C10H12N2O8S2 (space group P-1) / HSE06+D3(BJ) / E_f -0.44 eV/atom
WPd2Se6 (space group C2/m) / rev-vdW-DF2 (remark: doubtful: it includes the strain energy of another functional's geometry) / E_f -0.21 eV/atom
Zr2I5F (space group Amm2) / rVV10 / E_f -1.62 eV/atom
CsRbSnI6 (space group P4/nmm) / vdW-DF2 / E_f -1.19 eV/atom
ZnPb4S2Se3 (space group I-4m2) / r²SCAN / E_f -0.48 eV/atom
Ag2CuSnS4 (space group I-42m) / LDA (remark: doubtful: it includes the strain energy of another functional's geometry) / E_f -0.28 eV/atom
MgHg3Te4 (space group Amm2) / vdW-DF / E_f -0.36 eV/atom
Ni2CuAl (space group P4/mmm) / r²SCAN / E_f -0.40 eV/atom [observed: Ni2CuAl (alloy, Pm-3m): formation enthalpy -155.6 kJ/mol (high-temperature direct reaction calorimetry)]
TaCo3 (space group R-3m) / SevenNet-l3i5 (machine-learned potential) / E_f -0.27 eV/atom
Mg3Cd3S4Se2 (space group P3m1) / HSE / E_f -1.11 eV/atom
HfMo2Se2Te4 (space group P3m1) / SCAN (remark: doubtful: it includes the strain energy of another functional's geometry) / E_f -0.60 eV/atom
Cs2PbF2I4 (space group I4/mmm) / HSE / E_f -1.44 eV/atom
LaHf (space group Pm-3m) / PET-MAD-S 1.6 (machine-learned potential) / E_f 0.42 eV/atom
ZrIr2Si (space group Cmcm) / PET-OMat-S (machine-learned potential) / E_f -0.95 eV/atom
TiNiC2 (space group P4/nmm) / GGA-PBEsol / E_f -0.23 eV/atom
VWS3Se (space group P3m1) / r2SCAN+D3(BJ) / E_f -0.96 eV/atom
Ru2NiSi2 (space group P3m1) / RPA@PBEsol (remark: doubtful: it includes the strain energy of another functional's geometry) / E_f 0.10 eV/atom
FePt6In (space group P4/mmm) / LDA / E_f -0.26 eV/atom
Cd2GeO4 (space group I4/mmm) / MACE-MPA-0 (machine-learned potential) / E_f -1.28 eV/atom
Li3MgPd4Zn4 (space group Cm) / r2SCAN+D3(BJ)-ATM+SOC / E_f -0.49 eV/atom
Ba2Al3FeO8 (space group P3) / GGA-PBEsol / E_f -2.73 eV/atom
BeTl2GeTe4 (space group Fmm2) / HSE (remark: doubtful: it includes the strain energy of another functional's geometry) / E_f -0.27 eV/atom
TiMo3S2Se4Te2 (space group P3m1) / rev-vdW-DF2 / E_f -0.69 eV/atom
CaPdP (space group P63/mmc) / HSE (remark: doubtful: it includes the strain energy of another functional's geometry) / E_f -1.11 eV/atom
Pt3Ir2CuAl6 (space group Cmmm) / AM05 (remark: doubtful: it includes the strain energy of another functional's geometry) / E_f -0.82 eV/atom
BaPb2GaO4F (space group I4/mcm) / SevenNet-l3i5+D3(BJ) (machine-learned potential) / E_f -1.95 eV/atom
ScInS2 (space group R3m) / GGA-PBEsol / E_f -1.34 eV/atom
Hf3Te2Se (space group R32) / GGA-PBEsol / E_f -0.89 eV/atom
Ta2Sn3S10 (space group P-3m1) / HSE06+D3(BJ) (remark: doubtful: it includes the strain energy of another functional's geometry) / E_f -0.79 eV/atom
WSeTe (space group P-3m1) / rev-vdW-DF2 / E_f -0.27 eV/atom
V2Cu5Pd (space group P-4m2) / LDA / E_f 0.09 eV/atom
Ir2NbGe2 (space group I4/mmm) / GGA-PBEsol / E_f -0.10 eV/atom